Calculated properties

compound  symmetry  system  theory  remark  result  experiment
O₇SSn₄  R3, no. 146  -  DFT (PBEsol)  -  median photon energy hν for optical transitions 5.217 eV; energy of mixing ΔE_mix (reference states: SnO₂ and SnS₂, both in space group Pa3̄) 123.3 meV per atom  -
Ni₄Pd₃Pt  I4/mmm, no. 139  -  DFT (PBEsol)  -  volume 12.7 Å³ per atom  -
AuPd₂Zn  P4/mmm, no. 123  neutral Au on the Zn site, 32-atom supercell, referenced to the pure elements  PET-MAD-S 1.6 (machine-learned potential)  -  E_form 1.22 eV  -
Pt₂Ti₃V₃  R32, no. 155  -  hybrid DFT (HSE06)  -  volume 14.5 Å³ per atom  -
Pt2S3  R-3m  neutral S vacancy (site 1 of 3), 30-atom cell  rVV10  -  density of states N(E) averaged over approximately EF ± 0.4 eV 0.378 states/eV per atom  -
In4AlP4Sb  I-4m2  Ge substituting for P (next to 4 In), 1 in 12  hybrid DFT (HSE06)  doubtful: it includes the strain energy of another functional's geometry  substitution energy 1.37 eV  -
(112̄0)-oriented CHf₂Si surface  P6₃/mmc, no. 194  8.1 Å slab  DFT (PBEsol)  doubtful  density of states N(E) averaged over approximately EF ± 0.2 eV 0.562 states/eV per atom  -
GeSe2  I-42d  -  r2SCANh  -  calculated largest Eg near the Fermi energy 2.563 eV; calculated E_LUMO − E_HOMO 2.563 eV  GeSe2 (amorphous): optical gap = 2.25 eV
In3Ga2AsSb4  Cm  -  MACE-MPA-0+D3(BJ) (machine-learned potential)  -  K0 49 GPa  -
Ge₂Si₂Ti₅W  Cmmm, no. 65  -  PET-OMat-S (machine-learned potential)  without LO-TO splitting  maximum zone-center phonon frequency (no LO-TO splitting) 355 cm⁻¹  -
(010)-oriented CuLaSrTe₃ surface  P2₁/m, no. 11  4.4 Å slab  DFT (PBEsol)  -  E_vac − E_CBM 3.11 eV  -
Cu₃Sr  P6₃/mmc, no. 194  -  DFT (PBEsol)  -  lowest q = 0 optical phonon frequency ν_opt (minus sign if imaginary) 39.02 cm⁻¹  -
AgCu₂Y₆Zn₃  I4mm, no. 107  -  DFT (PBEsol)  -  K0 72 GPa  -
Sr5Bi2O2  P4/mmm  -  BLYP  -  calculated largest Eg near the Fermi energy 0.660 eV; calculated E_LUMO − E_HOMO 0.660 eV  -
2H-WS2  P63/mmc  sheet, 4 layers  PET-OMAD-S+D3(BJ) (machine-learned potential)  -  cleavage energy Ecl 0.96 J m-2  -
(111)-oriented SbTi₃ surface  Pm3̄m, no. 221  11.8 Å slab  DFT (r2SCAN)  -  density of states N(E) averaged over approximately EF ± 0.2 eV 1.249 states/eV per atom  -
ordered Al₀.₅Ga₁.₅S₂Se  Cm, no. 8  -  PET-OMat-S (machine-learned potential)  -  formation energy -0.74 eV atom⁻¹  -
CuSiO3  Pmma  Mg substituting for Si, 1 in 8  r2SCAN+rVV10  not the ground state  calculated largest Eg near the Fermi energy 0.381 eV; calculated E_LUMO − E_HOMO 0.269 eV  undoped CuSiO3 (dehydrated dioptase, R-3): band gap = 3.52 eV (powder, 300 K, UV-VIS reflectance)
AlAs₂B₂Sb  Cm, no. 8  -  DFT (r2SCAN)  doubtful: it relaxed to a cell whose proportions differ from the given one's by over 8%  volume 18.0 Å³ per atom  -
LaTaO4  Cmc21  Ba substituting for La, 1 in 4  LAK  doubtful: it includes the strain energy of another functional's geometry  substitution energy 4.19 eV  -
Al₂TiV  P4/mmm, no. 123  -  HSE12s  -  density of states N(E) averaged over approximately EF ± 0.4 eV 0.432 states/eV per atom  -
(112̄0)-oriented ordered Ga₀.₅Al₀.₅Bi surface  R3m, no. 160  9.0 Å slab  DFT (LDA)  doubtful: it includes the strain energy of another functional's geometry  surface energy per unit area 0.53 J m-2  -
(100)-oriented Au₇Ca₃Pd₂ surface  C2/m, no. 12  9.0 Å slab  PET-MAD-S 1.6 (machine-learned potential)  -  surface energy per unit area 0.97 J m-2  -
Ga₄Ge₂LaRh  P4/mmm, no. 123  -  PET-OMat-S (machine-learned potential)  -  c44 41.71 GPa; Poisson's ratio νH in the Hill approximation 0.321; longitudinal wave velocity of the polycrystalline aggregate 4.126 km/s; S-wave velocity of the polycrystalline material 2.118 km/s; Debye temperature from elastic constants 262.0 K  -